- Ag$_{12}$Al$_{5}$Ga [P$\bar{6}$2m]: DFT-r2SCAN volume 16.5 Å³/atom
- Sr$_{6}$AsP$_{2}$At$_{3}$ [C2/m], C2/m order with 33% unlike pairs: PET-MAD-S 1.6 (machine-learned potential) volume 37.2 Å³/atom
- ordered Cd$_{0.6}$Hg$_{0.4}$S [Imm2], +0.75% biaxial strain in the (001) plane: DFT-r2SCAN volume 25.8 Å³/atom
- ordered SnTiS$_{1.5}$Te$_{2.5}$ [P3m1]: rVV10 volume 27.6 Å³/atom
- Nb$_{2}$MoNi [P4/mmm]: OFR2 volume 15.3 Å³/atom
- Pb$_{5}$MgSe$_{3}$Te$_{3}$ [P3m1], -4.5% biaxial strain in the (11-20) plane: DFT-r2SCAN volume 29.1 Å³/atom
- PtCo$_{3}$Ni [R3m], -0.75% uniaxial strain along [010]: PET-OMat-S (machine-learned potential) volume 12.1 Å³/atom
- PbRuO$_{3}$ [P2$_{1}$/m]: DFT-HSE06 volume 13.5 Å³/atom
- CrN [I4/mmm], +1% biaxial strain in the (110) plane: DFT-PBEsol volume 8.6 Å³/atom; vs measured: unstrained CrN (Fm-3m): volume 8.92 Å³/atom (diffraction)
- Se [Cmcm]: rev-vdW-DF2 volume 29.1 Å³/atom; vs measured: Se (P21/c): volume 30.13 Å³/atom (diffraction)
- LuAuSi [P-6m2], +0.75% uniaxial strain along [0001]: MS0 volume 18.5 Å³/atom; vs measured: unstrained LuAuSi (P-6m2): volume 18.79 Å³/atom (diffraction)
- PbCd$_{2}$SnSe$_{4}$ [Pmmm]: DFT-PBEsol volume 24.8 Å³/atom
- Y$_{2}$NiZn [P2$_{1}$/m], -1.6% uniaxial strain along [001]: DFT-r2SCAN volume 21.5 Å³/atom
- ordered Hf$_{0.5}$Ti$_{0.5}$ZrCoSi$_{3}$ [Cm]: DFT-PBEsol volume 15.1 Å³/atom
- BaSb$_{3}$ [P2$_{1}$/c], at 4 GPa: DFT-r2SCAN (remark: doubtful: the cell's symmetry or starting geometry may have kept it from a lower structure) volume 31.5 Å³/atom
- VSe [P63/mmc], -2% biaxial strain in the (0001) plane: DFT-PBEsol (remark: not the ground state) volume 16.3 Å³/atom; vs measured: unstrained VSe (P63/mmc): volume 16.59 Å³/atom (diffraction)
- SnFe$_{3}$ [Pm$\bar{3}$m]: OFR2 volume 13.4 Å³/atom; vs measured: SnFe3 (P63/mmc): volume 13.98 Å³/atom (diffraction)
- Al$_{4}$W$_{5}$ [I4/mmm]: DFT-r2SCAN volume 15.5 Å³/atom
- Os$_{3}$O$_{6}$Br$_{5}$Cl [Fmm2], -1% uniaxial strain along [100]: r²SCAN+D3(BJ) volume 20.4 Å³/atom
- W4S3Se5 [Pm], -1.6% biaxial strain in the (001) plane: GFN1-xTB (tight binding) (remark: doubtful: it relaxed to a cell whose proportions differ from the given one's by over 8%) volume 17.6 Å³/atom
- ScNi$_{2}$ [Fd$\bar{3}$m], at 10 GPa: DFT-r2SCAN volume 12.7 Å³/atom; vs measured: ScNi2 (Fd-3m) at ambient pressure: volume 13.84 Å³/atom (diffraction)
- TiMnPtIn [F-43m]: PET-OMat-S (machine-learned potential) volume 15.5 Å³/atom
- Ti$_{2}$VSn [P4$_{2}$/mmc]: DFT-PBEsol volume 16.5 Å³/atom
- ordered Ag$_{2}$Te$_{0.5}$Se$_{2.5}$ [I4/m]: MACE-MPA-0 (machine-learned potential) volume 22.5 Å³/atom
- Li$_{2}$CuBiS$_{4}$ [I$\bar{4}$2m]: MACE-MPA-0 (machine-learned potential) volume 21.7 Å³/atom
- RhCo$_{2}$ [Fd$\bar{3}$m]: DFT-r2SCAN volume 12.2 Å³/atom
- beta-CoGa, +0.75% biaxial strain in the (111) plane: DFT-PBEsol volume 11.5 Å³/atom; vs measured: unstrained CoGa (Pm-3m): volume 11.92 Å³/atom (diffraction)
- Heusler TiCo2Al [Fm-3m], +1% uniaxial strain along [001]: EAM (force field) volume 13.8 Å³/atom
- KUF6 [R-3]: HISS volume 17.4 Å³/atom
- BaPb5ZrO8 [Immm]: MACE-MPA-0 (machine-learned potential) volume 19.3 Å³/atom
- InSe (indium monoselenide) [C2/m]: PET-MAD-S 1.6+D3(BJ) (machine-learned potential) volume 26.9 Å³/atom
- palmierite-type Ba$_{3}$Nb$_{2}$O$_{8}$, at 1.5 GPa: DFT-PBEsol volume 16.6 Å³/atom; vs measured: Ba3Nb2O8 (R-3m) at ambient pressure: volume 17.29 Å³/atom (diffraction)